DFT results

| compound | space group | case | functional | remark | heat of formation [eV/atom] | experiment |
|---|---|---|---|---|---|---|
| Ba2Ti2N3F3 | Cm | - | DFT-LDA | doubtful: it includes the strain energy of another functional's geometry | -2.4 | - |
| SnSrHf2O6 | Amm2 | - | MACE-MPA-0 (machine-learned potential) | - | -3.1 | - |
| NbW3Si8 | Cmmm | - | TPSS | doubtful: it includes the strain energy of another functional's geometry | -0.4 | - |
| B20 MnSi | P213 | - | DFT (r2SCAN) | doubtful: it includes the strain energy of another functional's geometry | -0.3 | formation enthalpy = -60.7 kJ/mol, or -0.315 eV/atom (298 K) |
| niobium(V) chloride | I4/m | - | DFT (r2SCAN) | doubtful: it includes the strain energy of another functional's geometry | -1.4 | NbCl5 (C2/m): formation enthalpy = -796 kJ/mol (298 K) |
| NaScHf2O6 | I-42m | - | DFT (PBEsol) | - | -3.2 | - |
| ScHf2Nb | Pmm2 | - | optB88-vdW | doubtful: it includes the strain energy of another functional's geometry | 0.1 | - |
| VAlB4 | Pmmm | - | DFT (PBE) | - | -0.4 | - |
| Zn3CdSnSiO8 | R3m | - | MACE-MPA-0 (machine-learned potential) | - | -1.7 | - |
| Au2BiScO4 | P-3m1 | - | MACE-MPA-0 (machine-learned potential) | - | -1.5 | - |
| AgGaOS | R3m | - | DFT-LDA | - | -0.7 | - |
| HfMoSi | Pnma | - | DFT (PBEsol) | - | -0.8 | - |
| strontium aluminum tantalate | P4/mmm | - | SCAN | doubtful: it includes the strain energy of another functional's geometry | -3.4 | - |
| In4Se3S | P-3m1 | ordered, space group P-3m1, 0% unlike pairs | r²SCAN+D3(BJ) | - | -0.7 | - |
| NiMn2SnO6 | R3 | - | BLYP | not the ground state | -1.5 | - |
| BaNiHfO4 | I4mm | - | DFT (PBE) | doubtful: it includes the strain energy of another functional's geometry | -2.3 | - |
| InGaAs2 | Aem2 | - | DFT-LDA | - | -0.3 | - |
| LiPb2LaTi4O12 | I4/mmm | - | DFT-LDA | - | -3.0 | - |
| NaSbTe2 | P4/mmm | - | PET-OMat-S (machine-learned potential) | - | -0.4 | - |
| hafnium(IV) oxide | Pca21 | - | DFT (r2SCAN) | - | -3.9 | HfO2 (monoclinic, P21/c): formation enthalpy = -1144.7 kJ/mol, or -3.9547 eV/atom (298 K) |
| NaPb | Pm-3m | - | DFT (PBE) | - | -0.1 | NaPb (I41/acd): formation enthalpy = -45.9 kJ/mol, or -0.238 eV/atom (298 K) |
| InGa2B2As5 | I-4m2 | - | DFT (PBEsol) | - | 0.0 | - |
| hafnium titanate | P-4m2 | - | DFT-LDA | - | -3.5 | HfTiO4 (orthorhombic alpha-PbO2 type, disordered, Pbcn): formation enthalpy = -2034 kJ/mol, or -3.513 eV/atom (powder, 298 K, oxide-melt solution calorimetry with tabulated oxide enthalpies) |
| Na2SrPbS4 | I-42m | - | PBEsol+D3(BJ) | doubtful: it includes the strain energy of another functional's geometry | -1.1 | - |
| K2SnGeCl6 | Pm | - | DFT (PBEsol) | - | -1.4 | - |
| nickel monoantimonide | P63/mmc | B4-type starting model | LAK | doubtful: it includes the strain energy of another functional's geometry | 0.1 | NiSb (γ, P63/mmc): formation enthalpy = -66.2 kJ/mol |
| NaCu3Ru2S6 | C2/m | - | DFT (PBE) | - | -0.3 | - |
| Ag7CuNi4Sn4 | Pm | - | DFT (r2SCAN) | doubtful: it includes the strain energy of another functional's geometry | 0.1 | - |
| GeSc4Te7 | P-3m1 | - | DFT (r2SCAN) | doubtful: it includes the strain energy of another functional's geometry | -1.2 | - |
| Ti3SiO8 | R-3 | - | DFT-LDA | - | -3.1 | - |
| TaNiSi4 | R-3m | - | DFT (PBE) | - | -0.2 | - |
| Co2PtNiSi4 | Pm | - | DFT (PBE) | doubtful: it includes the strain energy of another functional's geometry | -0.6 | - |